DFT results

According to HSE06, AgBrCaI5 in P1 has an energy of formation of -0.79 eV per atom. According to PBEsol, Cd3In6O12SrTe in R3m has a bulk modulus of 68 GPa. According to PBEsol, AlLu2O6Y in R-3 has a mean electron mass of 0.44 electron masses. According to optPBE-vdW, AlMo5 in Cmmm has a density of states within about 0.2 eV of the Fermi level of 0.673 states/eV per atom. At the mBEEF level, Ag2GaY3 in P4/mmm shows a density of states within about 0.2 eV of the Fermi level of 0.573 states/eV per atom. At the PBEsol level, CaO8Sc4Sr in F-43m (remark: without LO-TO splitting) shows a top optical phonon of 636 cm⁻¹. At the r2SCAN level, YScO4 in Cm (-1% biaxial strain in the (010) plane) (remark: without LO-TO splitting) shows a top optical phonon of 919 cm⁻¹. At the rSCAN level, Ba2O6RuTl in Fm-3m (remark: not the ground state; doubtful: the gap is so narrow that the bands may be inverted) shows a hole mass (harmonic mean over directions) of 2.232 m_e. At the revM11 level, wurtzite BeO in P63mc (+2.4% uniaxial strain along [1-100]) shows a calculated smallest direct gap of 15.49 eV. In the lab, unstrained BeO (wurtzite, P63mc) shows a band gap of 10.6 eV. At the SevenNet-0 (machine-learned potential) level, AgIn2SnSr in I4mm shows a volume of 28.1 Å³ per atom. At the WC level, α-tin shows a density of states within about 0.2 eV of the Fermi level of 0.067 states/eV per atom. At the HISS+SOC level, AuB2Ti2 in Cmmm shows a volume of 11.5 Å³ per atom. According to r2SCAN, NbTa2 in Fd-3m has a volume of 18.8 Å³ per atom. At the PBEsol level, Al5CoRh4 in P4/m shows a bulk modulus of 208 GPa. According to PET-OMAD-S (machine-learned potential), In3Ga2Al2P7 in I-4m2 has a lowest optical phonon at the zone centre (negative if imaginary) of 46.23 cm⁻¹. According to rVV10, SrW2Si2C in P4/mmm has a density of states within about 0.2 eV of the Fermi level of 0.463 states/eV per atom. At the HSE06 level, AlCr in Pm-3m (remark: not the ground state; without LO-TO splitting) shows a top optical phonon of 321 cm⁻¹. At the r2SCAN level, chalcopyrite Ga0.5Al0.5As shows a volume of 22.8 Å³ per atom. According to r2SCAN, AuNiSn4 in P4/mmm has a density of states within about 0.4 eV of the Fermi level of 0.424 states/eV per atom and a highest zone-centre vibration of the computed cell of 163.6 cm⁻¹. At the TASK level, Be2N3P in Cmc21 (pressurized to 5 GPa) shows a calculated smallest direct gap of 6.354 eV. According to r2SCAN, La4O8Pt3 in I4/mmm (with the lattice vectors of La4Ni3O8) (remark: without LO-TO splitting) has a top optical phonon of 786 cm⁻¹. At the rVV10 level, Se2Te2VZr in P2/m (with the lattice vectors of ZrHfSe2Te2) shows a density of states within about 0.2 eV of the Fermi level of 0.617 states/eV per atom, a spin polarisation near the Fermi level of 72.97 % and a largest spin moment on one atom of 1.488 μB. At the SevenNet-l3i5 (machine-learned potential) level, AuNiTe2 in R-3m shows a volume of 22.0 Å³ per atom. According to PBEsol, MgNSSc in P4/mmm has an elastic constant C13 of 50.70 GPa, an elastic constant C33 of 210.6 GPa, an elastic constant C44 of 76.62 GPa, a Poisson's ratio (Hill average) of 0.206, a longitudinal speed of sound in a polycrystal of 8.536 km/s and a transverse speed of sound in a polycrystal of 5.193 km/s. At the SevenNet-0 (machine-learned potential) level, AuNa3O in Pm-3m shows a shear modulus (Hill average) of 19.80 GPa, a Young's modulus (Hill average) of 49.49 GPa, an elastic constant C11 of 63.33 GPa, an elastic constant C12 of 17.70 GPa, an elastic constant C44 of 18.02 GPa and a Poisson's ratio (Hill average) of 0.249. At the MACE-MPA-0+D3(BJ) (machine-learned potential) level, stannite Cu2HgGeS4 in I-42m (+1.12% shear strain between [001] and [110]) shows a lowest optical phonon at the zone centre (negative if imaginary) of 35.55 cm⁻¹. At the PET-OMat-S (machine-learned potential) level, SrNi2Sb2 in P-3m1 shows a lowest optical phonon at the zone centre (negative if imaginary) of 50.10 cm⁻¹. According to r2SCAN, C15 Cr2Nb (+1.2% [110] uniaxial strain) has a lowest optical phonon at the zone centre (negative if imaginary) of 193.5 cm⁻¹. At the PBEsol level, CdMgSe4SnZn in I-4 shows a mean electron mass of 0.51 electron masses. According to SCAN, MgNaO4V in Cmcm has a mean electron mass of 5.55 electron masses. According to r2SCAN, MoNb2TaW2 in Cmmm has an energy of formation of -0.06 eV per atom. According to r²SCAN0, Cd6Se5Te3Zn2 in P3m1 has a calculated smallest direct gap of 1.817 eV.